First-principles data

Compound	Symmetry	Case	measured	Functional	Remark	Theoretical energy band gap [eV]
Cd2SnGeP4	C2, no. 5	-	-	GGA-PBEsol	-	0.60
MgV5O12	C2, no. 5	+2% [100] uniaxial strain	-	HSE12s	-	1.77
SrBi2SnO6	R3, no. 146	biaxially strained by -2.4% in the (10-10) plane, cell otherwise fixed	-	r²SCAN	doubtful: the cells may differ in a second way, such as a distortion that only some of them made, so their differences needn't come from the stated change	3.30
Ba2IrPtIn4	Amm2, no. 38	-	-	optPBE-vdW	-	0.00
rhombohedral LaGaO3	R-3c	-	LaGaO3 (orthorhombic perovskite, Pnma): band gap = 4.4 eV	r²SCAN	-	4.41
RbSnTe2	I4/mcm, no. 140	keeping the KSnTe2 lattice	-	GGA-PBEsol	-	0.00
Ca5Au4Mg	P4/mmm, no. 123	+2.4% [001] uniaxial strain	-	HSE	-	0.00
TiSn3SSe7	P3m1, no. 156	under an applied pressure of 1 GPa	-	HSE12	-	1.02
MnTaMoIr	P42/mmc, no. 131	-	-	GGA-PBEsol	-	0.00
Zn2CdO3	Cmc21, no. 36	-	-	GGA-PBEsol	-	0.19
alpha-Ga2O3	-	+1.5% shear, axes [0001] and [11-20]	unstrained Ga2O3 (α, corundum, R-3c): band gap = 5.1 eV	HSE	-	4.60
InAl2As3	Cc, no. 9	-	-	HSE	-	2.03
NaLiBa2Nb4O12	I4/mmm, no. 139	under an applied pressure of 9 GPa	-	GGA-PBEsol	-	0.00
BaSrIr2Rh4In8	P2/m	-	-	HISS+SOC	-	0.00
CsMg2Cd2As3	Pmmm, no. 47	-	-	HSE	-	1.34
ZrMn6GaSi5	P-6m2	-	-	HISS	-	0.00
CoGe2	Cmce, no. 64	(100) plane strained biaxially by +4.5%	unstrained CoGe2 (phase not stated): band gap = 0 eV (metallic, no gap)	optPBE-vdW	-	0.00
Bi2WO6	C2/m	-4.5% uniaxial strain along [010]	-	HSE	-	3.16
C10Br8	P21/c	-	-	rVV10	doubtful: it relaxed to a cell whose proportions differ from the given one's by over 8%	1.64
MgRuIrSn	F-43m, no. 216	-	-	HSE	-	0.00
ZrPtAl	P-62m, no. 189	-1% [1-100] uniaxial strain	-	HSE12s+SOC	-	0.00
Na2Li2MgZnTe4	Cm, no. 8	+2.4% [010] uniaxial strain	-	PBE0	-	2.56
Ti8CdCu3	C2/m, no. 12	+2.4% [001] uniaxial strain	-	vdW-DF-cx	-	0.00
RuWO5	Amm2, no. 38	(100) plane strained biaxially by +1.5%	-	GGA-PBEsol	-	0.00
stannite Cu2CdSnSe4	-	+2.25% shear, axes [100] and [001]	unstrained Cu2CdSnSe4 (I-42m): band gap = 0.96 eV	r²SCAN	-	0.00
Ag5Zn3	Amm2, no. 38	-	-	GGA-PBEsol	-	0.00
fluorite CaF2	-	-1% [111] uniaxial strain	unstrained CaF2 (Fm-3m): band gap = 12.0 eV (approximate value)	DD-r2SCANH	-	12.72
Ta7Co	Pm-3	+0.75% biaxial strain in the (001) plane	-	r²SCAN	-	0.00
Zr2Au2C	R-3m	-	-	r²SCAN	-	0.00
AgTlMnTe2	F222, no. 22	-	-	GW (G0W0 from r2SCAN)	-	1.42
BeCu2F4	I-42m, no. 121	-	-	HSE	-	2.17
HgZn2Te3	Cm, no. 8	Cm ordering	-	r²SCAN	-	0.81